Relaxed structures from a DFT study of Mn on Zn's site in ZnS (F-43m)

They can include metastable forms and reference structures, such as a clean host or a free molecule. Learned potentials proposed many of the starting structures, and made any amorphous part.

A periodic cell (MnS27Zn26, charge +3, net moment 2 μB), relaxed in HSE06:
54
Lattice="-8.0852 0 8.0852 0 8.0852 8.0852 -8.0852 8.0852 0" pbc="T T T"
Mn -0.003 0.002 0.005
Zn -2.708 2.715 0.023
Zn -5.367 5.372 0.042
Zn -2.725 0.063 2.739
Zn -5.372 2.714 2.685
Zn -0.041 2.72 2.734
Zn -8.033 5.365 2.749
Zn -5.359 8.055 2.738
S -4.04 4.051 4.045
S -6.732 6.732 4.077
S -9.434 9.435 4.068
Zn -5.364 0.064 5.347
Zn -0.057 5.367 5.343
Zn -2.717 8.064 5.347
Zn -8.055 2.717 5.352
Zn -2.71 2.713 5.399
Zn -10.766 5.394 5.397
Zn -5.38 5.383 5.408
Zn -8.087 8.099 5.406
Zn -5.397 10.786 5.394
S -6.75 4.029 6.744
S -9.436 6.726 6.744
S -4.04 6.751 6.742
S -12.132 9.426 6.746
S -6.741 9.423 6.747
S -9.429 12.128 6.741
Zn -2.721 5.375 8.039
Zn -5.375 2.716 8.051
Zn -8.079 5.405 8.082
Zn -10.766 8.102 8.076
Zn -5.401 8.099 8.091
Zn -8.083 10.795 8.083
S -9.415 4.032 9.42
S -12.125 6.74 9.43
S -6.738 6.732 9.431
S -9.431 9.423 9.43
S -4.035 9.425 9.423
S -12.122 12.124 9.441
S -6.744 12.125 9.438
S -14.827 9.392 9.463
S -9.405 14.827 9.452
Zn -10.783 5.379 10.761
Zn -5.404 5.396 10.768
Zn -8.078 8.102 10.761
Zn -10.77 10.783 10.774
S -9.436 6.734 12.097
S -12.133 9.429 12.13
S -6.733 9.44 12.105
S -14.818 12.127 12.133
S -9.441 12.125 12.123
S -12.129 14.807 12.129
S -9.421 9.396 14.797
S -12.136 12.126 14.821
S -14.844 14.831 14.815

A periodic cell (MnS27Zn26, charge -1, net moment 4 μB), relaxed in HSE06:
54
Lattice="-8.0852 0 8.0852 0 8.0852 8.0852 -8.0852 8.0852 0" pbc="T T T"
S -4.045 4.038 4.044
S -6.74 6.735 4.034
S -9.436 9.423 4.031
Zn -5.395 5.402 5.39
Zn -8.088 8.09 5.38
Zn -10.778 10.772 5.386
Zn -8.065 13.487 5.422
S -6.73 4.035 6.736
S -9.434 6.733 6.741
S -4.036 6.728 6.74
S -12.136 9.434 6.729
S -6.73 9.428 6.735
S -9.438 12.115 6.74
Mn -8.083 0.056 8.086
Zn -8.083 5.383 8.084
Zn -10.798 8.091 8.08
Zn -5.375 8.091 8.088
Zn -13.476 10.776 8.103
Zn -8.085 10.787 8.086
Zn -10.749 13.489 8.115
S -9.439 4.04 9.433
S -12.128 6.724 9.432
S -6.736 6.735 9.433
S -9.44 9.426 9.434
S -4.034 9.431 9.442
S -12.122 12.132 9.431
S -6.729 12.116 9.432
S -9.423 14.813 9.425
S -14.792 9.479 9.476
Zn -8.105 13.49 10.745
Zn -10.775 5.4 10.784
Zn -13.482 8.102 10.767
Zn -8.082 8.093 10.792
Zn -16.165 10.784 10.782
Zn -10.787 10.792 10.787
Zn -5.394 10.77 10.784
Zn -13.47 13.472 10.786
Zn -10.757 16.122 10.754
S -9.428 6.737 12.139
S -12.128 9.422 12.127
S -6.729 9.421 12.145
S -14.824 12.132 12.137
S -9.43 12.138 12.12
S -12.126 14.82 12.126
Zn -10.773 8.106 13.487
Zn -13.465 10.793 13.47
Zn -8.095 10.782 13.471
Zn -10.787 13.473 13.469
Zn -13.496 16.119 13.502
S -9.46 9.476 14.783
S -12.129 12.132 14.831
S -14.834 14.811 14.829
Zn -13.505 13.491 16.141
Zn -10.778 10.773 16.155

A periodic cell (MnS27Zn26, charge +3, net moment 4 μB), relaxed in HSE06:
54
Lattice="-8.0852 0 8.0852 0 8.0852 8.0852 -8.0852 8.0852 0" pbc="T T T"
Zn -2.721 2.704 0.019
Zn -2.738 0.065 2.737
Zn -5.397 2.725 2.686
Zn -0.031 2.705 2.724
Zn -8.057 5.396 2.727
Zn -2.686 5.373 2.689
Zn -5.343 8.046 2.742
S -4.041 4.034 4.046
S -6.733 6.727 4.066
S -9.431 9.427 4.063
Zn -5.349 0.065 5.346
Zn -2.736 8.058 5.347
Zn -2.685 2.724 5.4
Zn -10.772 5.401 5.397
Zn -5.396 5.374 5.401
Zn -8.084 8.095 5.41
Zn -5.398 10.791 5.398
S -6.749 4.008 6.746
S -9.43 6.72 6.741
S -4.059 6.734 6.735
S -12.108 9.428 6.738
S -6.74 9.431 6.742
S -9.421 12.149 6.749
Mn -8.083 0.004 8.088
Zn -5.362 2.706 8.053
Zn -13.445 5.395 8.114
Zn -8.084 5.395 8.084
Zn -2.725 5.396 8.053
Zn -10.761 8.095 8.085
Zn -5.408 8.095 8.087
Zn -8.083 10.801 8.086
S -9.422 4.011 9.421
S -12.105 6.727 9.436
S -6.742 6.723 9.431
S -9.428 9.431 9.429
S -4.059 9.43 9.431
S -12.126 12.12 9.436
S -6.745 12.148 9.426
S -14.795 9.378 9.461
S -9.447 14.848 9.454
Zn -5.399 5.403 10.771
Zn -8.084 8.097 10.764
Zn -10.771 10.789 10.774
S -9.434 6.731 12.109
S -12.131 9.437 12.126
S -6.737 9.432 12.111
S -14.821 12.121 12.128
S -9.434 12.123 12.124
S -12.127 14.811 12.127
Zn -8.115 5.395 13.444
Zn -8.07 10.788 13.448
S -9.457 9.384 14.799
S -12.131 12.123 14.822
S -14.801 14.848 14.809

A periodic cell (MnS27Zn26, charge +2, net moment 3 μB), relaxed in DD-RSH-CAM:
54
Lattice="-8.0852 0 8.0852 0 8.0852 8.0852 -8.0852 8.0852 0" pbc="T T T"
Zn -2.733 0.045 2.727
Zn -5.401 2.724 2.686
Zn -0.031 2.704 2.72
Zn -8.063 5.394 2.726
Zn -2.689 5.374 2.693
Zn -5.352 8.055 2.732
S -4.04 4.034 4.046
S -6.733 6.734 4.062
S -9.435 9.429 4.06
Zn -5.359 0.043 5.354
Zn -2.683 2.723 5.401
Zn -10.771 5.401 5.4
Zn -5.394 5.373 5.396
Zn -8.084 8.09 5.408
Zn -2.724 8.07 5.36
Zn -5.398 10.778 5.402
S -6.748 4.016 6.742
S -9.427 6.728 6.742
S -4.059 6.738 6.733
S -12.11 9.429 6.735
S -6.74 9.434 6.744
S -9.421 12.156 6.751
Zn -5.367 2.703 8.05
Zn -13.445 5.396 8.105
Zn -8.086 5.389 8.085
Zn -2.725 5.398 8.059
Zn -10.762 8.089 8.086
Zn -5.405 8.091 8.088
Zn -8.082 10.794 8.086
Zn -2.717 10.786 8.098
Mn -8.083 16.161 8.084
S -9.427 4.017 9.424
S -12.106 6.733 9.437
S -6.745 6.73 9.428
S -9.427 9.435 9.427
S -4.057 9.434 9.434
S -12.13 12.119 9.441
S -6.744 12.152 9.424
S -14.778 9.435 9.481
S -9.475 14.806 9.484
Zn -5.402 5.406 10.768
Zn -8.085 8.093 10.766
Zn -10.767 10.777 10.774
S -9.435 6.737 12.114
S -12.131 9.441 12.125
S -6.736 9.433 12.116
S -14.814 12.121 12.124
S -9.437 12.125 12.126
S -12.127 14.809 12.127
Zn -8.105 5.396 13.445
Zn -8.077 10.785 13.453
S -9.47 9.431 14.788
S -12.127 12.122 14.817
S -14.772 14.803 14.78

A periodic cell (MnS27Zn26, charge +1, net moment 4 μB), relaxed in DD-RSH-CAM with forces of up to 0.12 eV/Å left:
54
Lattice="-8.0852 0 8.0852 0 8.0852 8.0852 -8.0852 8.0852 0" pbc="T T T"
Zn -5.364 5.367 0.023
Zn -2.706 0.036 2.708
Zn -5.388 2.695 2.696
Zn -8.06 5.367 2.726
Zn -2.703 5.398 2.7
S -4.042 4.03 4.043
S -6.732 6.739 4.045
S -9.424 9.429 4.044
Zn -5.379 0.036 5.377
Zn -8.078 2.724 5.381
Zn -2.698 2.695 5.388
Zn -10.771 5.403 5.399
Zn -5.383 5.398 5.385
Zn -0.025 5.368 5.361
Zn -8.08 8.087 5.396
Zn -5.391 10.781 5.393
S -6.735 4.05 6.736
S -9.431 6.742 6.741
S -4.041 6.739 6.735
S -12.129 9.429 6.746
S -6.733 9.43 6.735
S -9.431 12.113 6.739
Zn -10.788 2.723 8.092
Zn -5.38 2.727 8.078
Zn -8.085 5.404 8.085
Zn -2.721 5.369 8.061
Zn -10.777 8.088 8.091
Zn -5.394 8.088 8.08
Zn -8.084 10.769 8.085
Mn -8.081 16.16 8.089
S -9.435 4.051 9.435
S -12.128 6.738 9.435
S -6.738 6.742 9.432
S -9.435 9.431 9.435
S -4.04 9.428 9.426
S -12.128 12.128 9.444
S -6.739 12.113 9.432
S -14.784 9.47 9.472
S -9.473 14.753 9.476
Zn -8.093 2.727 10.79
Zn -5.399 5.403 10.771
Zn -13.459 8.091 10.796
Zn -8.091 8.088 10.775
Zn -10.778 10.78 10.78
S -9.436 6.737 12.127
S -12.127 9.441 12.129
S -6.745 9.429 12.128
S -14.811 12.127 12.126
S -9.443 12.127 12.13
S -12.126 14.819 12.128
Zn -10.794 8.092 13.46
S -9.466 9.466 14.788
S -12.124 12.128 14.814
S -14.781 14.754 14.78

A periodic cell (MnS27Zn26, net moment 5 μB), relaxed in DD-RSH-CAM:
54
Lattice="-8.0852 0 8.0852 0 8.0852 8.0852 -8.0852 8.0852 0" pbc="T T T"
Mn -8.083 8.081 0.001
Zn -2.706 0.008 2.706
Zn -5.389 2.701 2.696
Zn -8.084 5.382 2.708
S -4.041 4.042 4.043
S -6.737 6.734 4.043
S -9.432 9.431 4.044
Zn -5.38 0.009 5.379
Zn -8.082 2.71 5.382
Zn -2.695 2.701 5.389
Zn -10.779 5.395 5.392
Zn -5.39 5.396 5.389
Zn -8.084 8.091 5.389
Zn -5.392 10.783 5.391
S -6.736 4.043 6.737
S -9.43 6.737 6.738
S -4.041 6.734 6.738
S -12.125 9.432 6.739
S -6.738 9.43 6.741
S -9.433 12.126 6.737
Zn -10.789 2.711 8.088
Zn -5.382 2.711 8.082
Zn -13.462 5.383 8.086
Zn -8.085 5.395 8.085
Zn -2.707 5.383 8.084
Zn -10.78 8.089 8.085
Zn -5.39 8.089 8.085
Zn -8.086 10.787 8.085
S -9.433 4.043 9.436
S -12.128 6.735 9.434
S -6.738 6.737 9.433
S -9.43 9.43 9.432
S -4.043 9.431 9.434
S -12.128 12.123 9.438
S -6.736 12.126 9.435
S -14.783 9.47 9.473
S -9.473 14.781 9.475
Zn -8.087 2.711 10.79
Zn -10.781 5.396 10.78
Zn -5.391 5.396 10.778
Zn -13.464 8.089 10.793
Zn -8.086 8.09 10.781
Zn -10.778 10.784 10.779
S -9.432 6.734 12.129
S -12.125 9.438 12.129
S -6.736 9.431 12.127
S -14.816 12.124 12.128
S -9.437 12.123 12.131
S -12.127 14.816 12.129
Zn -8.087 5.383 13.462
Zn -10.791 8.088 13.464
S -9.469 9.468 14.787
S -12.126 12.122 14.818
S -14.78 14.78 14.782

A periodic cell (MnS27Zn26, charge -1, net moment 4 μB), relaxed in DD-RSH-CAM:
54
Lattice="-8.0852 0 8.0852 0 8.0852 8.0852 -8.0852 8.0852 0" pbc="T T T"
Zn -2.708 2.71 0.013
Zn -5.377 5.376 0.005
Zn -2.7 0.004 2.702
Zn -5.388 2.696 2.693
Zn -0.012 2.708 2.709
Zn -8.082 5.38 2.707
Zn -2.699 5.396 2.696
Zn -5.373 8.084 2.714
S -4.041 4.036 4.043
S -6.736 6.733 4.039
S -9.437 9.428 4.045
Zn -5.386 0.005 5.383
Zn -8.072 2.708 5.377
Zn -2.697 2.695 5.393
Zn -10.778 5.394 5.388
Zn -5.386 5.395 5.388
Zn -0.003 5.381 5.38
Zn -8.084 8.085 5.388
Zn -2.711 8.083 5.374
Zn -5.393 10.785 5.393
S -6.736 4.045 6.736
S -9.433 6.736 6.735
S -4.037 6.734 6.739
S -12.13 9.424 6.736
S -6.738 9.427 6.738
S -9.43 12.129 6.739
Mn -8.085 0.044 8.084
Zn -5.377 2.71 8.072
Zn -8.086 5.397 8.085
Zn -2.707 5.378 8.081
Zn -10.78 8.085 8.086
Zn -5.389 8.085 8.085
Zn -8.085 10.781 8.085
S -9.433 4.043 9.437
S -12.133 6.736 9.433
S -6.735 6.735 9.435
S -9.431 9.427 9.434
S -4.039 9.425 9.437
S -12.13 12.127 9.435
S -6.74 12.128 9.433
S -14.771 9.481 9.482
S -9.461 14.784 9.46
Zn -5.391 5.395 10.782
Zn -8.086 8.084 10.782
Zn -10.777 10.786 10.778
S -9.433 6.732 12.132
S -12.126 9.444 12.129
S -6.732 9.428 12.126
S -14.822 12.126 12.127
S -9.431 12.125 12.131
S -12.127 14.828 12.129
S -9.483 9.482 14.774
S -12.123 12.126 14.82
S -14.791 14.783 14.797

A periodic cell (MnS27Zn26, charge +3, net moment 2 μB), relaxed in DD-RSH-CAM:
54
Lattice="-8.0852 0 8.0852 0 8.0852 8.0852 -8.0852 8.0852 0" pbc="T T T"
Zn -2.708 2.714 0.017
Zn -5.362 5.366 0.043
Zn -2.727 0.068 2.736
Zn -5.375 2.714 2.685
Zn -0.039 2.716 2.728
Zn -8.039 5.363 2.747
Zn -5.361 8.066 2.73
S -4.039 4.051 4.045
S -6.733 6.735 4.071
S -9.434 9.436 4.066
Zn -5.362 0.066 5.349
Zn -0.053 5.365 5.345
Zn -8.064 2.711 5.36
Zn -2.706 2.712 5.398
Zn -10.765 5.388 5.4
Zn -5.381 5.387 5.404
Zn -8.087 8.099 5.403
Zn -5.398 10.783 5.395
S -6.746 4.03 6.741
S -9.437 6.724 6.745
S -4.042 6.751 6.741
S -12.13 9.43 6.744
S -6.742 9.423 6.748
S -9.43 12.13 6.741
Zn -5.372 2.716 8.049
Zn -2.725 5.371 8.035
Zn -8.078 5.4 8.08
Zn -10.768 8.102 8.075
Zn -5.398 8.099 8.09
Mn -0.003 8.085 8.086
Zn -8.083 10.796 8.083
S -9.418 4.033 9.42
S -12.125 6.74 9.431
S -6.739 6.731 9.432
S -9.434 9.425 9.431
S -4.038 9.431 9.424
S -12.122 12.124 9.444
S -6.745 12.127 9.438
S -14.796 9.436 9.481
S -9.458 14.783 9.488
Zn -10.779 5.383 10.761
Zn -5.407 5.393 10.766
Zn -8.076 8.102 10.763
Zn -10.769 10.779 10.777
S -9.435 6.737 12.103
S -12.134 9.429 12.134
S -6.733 9.441 12.108
S -14.819 12.126 12.131
S -9.441 12.124 12.126
S -12.128 14.802 12.128
Zn -10.794 8.077 13.443
S -9.448 9.434 14.788
S -12.137 12.125 14.82
S -14.79 14.782 14.777

A periodic cell (MnS27Zn26, charge +3, net moment 4 μB), relaxed in DD-RSH-CAM:
54
Lattice="-8.0852 0 8.0852 0 8.0852 8.0852 -8.0852 8.0852 0" pbc="T T T"
Zn -2.718 2.704 0.014
Zn -2.733 0.061 2.73
Zn -5.399 2.723 2.685
Zn -0.033 2.706 2.723
Zn -8.058 5.391 2.729
Zn -2.686 5.376 2.69
Zn -5.347 8.054 2.738
S -4.041 4.034 4.046
S -6.734 6.729 4.062
S -9.432 9.427 4.062
Zn -5.356 0.06 5.352
Zn -2.684 2.722 5.402
Zn -10.771 5.398 5.398
Zn -5.395 5.377 5.4
Zn -8.085 8.094 5.408
Zn -2.728 8.069 5.355
Zn -5.397 10.788 5.4
S -6.748 4.011 6.742
S -9.43 6.719 6.741
S -4.057 6.736 6.736
S -12.109 9.427 6.738
S -6.74 9.432 6.742
S -9.421 12.15 6.749
Zn -5.363 2.706 8.05
Mn -8.087 0.008 8.084
Zn -13.443 5.391 8.113
Zn -8.084 5.391 8.084
Zn -2.726 5.393 8.052
Zn -10.762 8.094 8.085
Zn -5.406 8.095 8.088
Zn -8.082 10.803 8.087
S -9.425 4.013 9.423
S -12.108 6.729 9.435
S -6.742 6.723 9.43
S -9.428 9.432 9.429
S -4.056 9.431 9.43
S -12.128 12.118 9.437
S -6.745 12.149 9.426
S -14.772 9.424 9.485
S -9.474 14.802 9.483
Zn -5.401 5.402 10.77
Zn -8.083 8.097 10.766
Zn -10.768 10.786 10.776
S -9.433 6.734 12.112
S -12.131 9.438 12.126
S -6.738 9.434 12.114
S -14.82 12.12 12.126
S -9.434 12.123 12.124
S -12.127 14.811 12.127
Zn -8.115 5.392 13.444
Zn -8.076 10.788 13.451
S -9.476 9.426 14.779
S -12.13 12.121 14.821
S -14.772 14.802 14.782
